- Sr2HfAsO6 (space group P21/c): GGA-PBEsol formation energy from the elements -2.70 eV/atom
- YAlCO (space group P63mc): GGA-PBEsol electron effective mass m* 0.47 m_0
- Sc3SnP2 (space group P63/mmc): r²SCAN electronic density of states near the Fermi level (within about 0.4 eV) 0.263 states/eV per atom, Voigt–Reuss–Hill shear modulus 56.82 GPa, polycrystalline Young's modulus (Hill) 139.8 GPa, elastic modulus C11 150.9 GPa, elastic modulus C12 47.32 GPa, elastic modulus C13 55.54 GPa
- Ti2SiMoC4 (space group C2/m): r²SCAN ρ 5.697 g cm⁻³, average nearest-neighbor distance 2.078 Å, lattice constant a 9.924 Å, b 2.988 Å, length of lattice vector c 5.339 Å, lattice parameter β (conventional cell) 99.60 deg
- SrLaO4 (space group C2/m), 64% unlike-species pairs, C2/m ordering: GGA-PBEsol electronic density of states near the Fermi level (within about 0.4 eV) 0.894 states/eV per atom, configurational energy (Cm ordering taken as zero) -5.724 meV atom⁻¹
- SbB2NAs2 (space group Imm2): r²SCAN formation energy from the elements 0.18 eV/atom
- Cu3Ag (space group I4/mmm): mBEEF formation energy from the elements 0.09 eV/atom
- Pd6MnNiS8 (space group P2/m): GGA-PBEsol mean atomic volume 16.6 A^3/atom
- Ga3Se2S (space group P3m1), under biaxial strain of -0.75% in the (0001) plane: rev-vdW-DF2 mean atomic volume 23.6 A^3/atom
- Ti4NbMoNi2 (space group P4/mmm): r²SCAN incompressibility 160 GPa
- TaMn2In (space group P4/mmm): PET-OMat-S (machine-learned potential) incompressibility 85 GPa
- Ta3VIr2 (space group Fmm2): HSE06 mean atomic volume 16.6 A^3/atom
- C4H11NO2Te (space group Pmn21): HSE06+D3(BJ) calculated bandgap energy 4.05 eV
- LaCuSe3 (space group R-3c): AM05 formation energy from the elements -1.00 eV/atom
- Co2NbGe2 (space group I4/mmm): vdW-DF2 electronic density of states near the Fermi level (within about 0.2 eV) 0.741 states/eV per atom
- Rb2MgCl2Br2 (space group I4/mmm): LDA softest optical mode frequency at q = 0 (negative if unstable) 49.68 1/cm
- PdSBr (space group C2/m): MS2 electron effective mass m* 0.65 m_0
- ScB3N4 (space group Amm2): HSE06 (remark: doubtful: it includes the strain energy of another functional's geometry) formation energy from the elements -0.84 eV/atom
- NiPdAuZn3 (space group I4/mmm), -0.75% biaxial strain in the (110) plane: HSE06 electronic density of states near the Fermi level (within about 0.4 eV) 0.240 states/eV per atom, ΔE vs. the undeformed cell 0.990 meV atom⁻¹, mean in-plane stress (negative in compression) -1.259 GPa
- PtCu3Al6 (space group P3m1), under biaxial strain of -1.2% in the (0001) plane: r²SCAN εzz (z normal to the (0001) plane) 0.561 %
- Nb8Fe (space group Fmmm), at a pressure of 2 GPa: LDA electronic density of states near the Fermi level (within about 0.2 eV) 0.993 states/eV per atom
- C10H10I4N2Pt (space group C2/m): r²SCAN+D3(BJ) mean atomic volume 14.4 A^3/atom
- TaNb3Mo3Al (space group R3): r²SCAN mean atomic volume 16.8 A^3/atom
- Al4ZrTi2O12 (space group R-3), +3% axial strain along [11-20] at fixed cross-section: HSE06 calculated bandgap energy 4.59 eV
- Ba6Au3Sb2As (space group C2/m), C2/m order: HISS (remark: doubtful: it includes the strain energy of another functional's geometry) configurational energy (Immm ordering taken as zero) 0.216 meV atom⁻¹
- Cs2Sr2STe2 (space group C2/m): HSE06 electron effective mass m* 0.31 m_0
- Cu2Se (space group Cmcm): r²SCAN incompressibility 48 GPa
- CdSbO2F (space group P21/m), +2% uniaxial strain along [010], other dimensions held: HSE06+D3 average nearest-neighbor distance 2.054 Å, minimum first-shell distance around O 1.962 Å, largest O–ligand distance in the first coordination shell 2.154 Å
- ZrMnGe (space group I4/mmm): SCAN (remark: doubtful) mean atomic volume 16.4 A^3/atom
- Ta2NbAsO10 (space group Cm): PET-OMat-S (machine-learned potential) Voigt–Reuss–Hill shear modulus 67.33 GPa, polycrystalline Young's modulus (Hill) 173.0 GPa, isotropic Poisson ratio (VRH) 0.285, polycrystalline longitudinal elastic wave velocity vl 6.016 km s⁻¹, polycrystalline transverse sound velocity 3.299 km s⁻¹, θD^el 463.1 K
- Mg5Zn (space group Amm2): HSE06 formation energy from the elements 0.00 eV/atom
- ilmenite-type MgGeO3, +0.5% [0001] uniaxial strain: HSE06 calculated bandgap energy 5.99 eV [experiment: unstrained MgGeO3 (Pbca): optical gap = 5.68 eV (polycrystal, 295 K, diffuse reflectance)]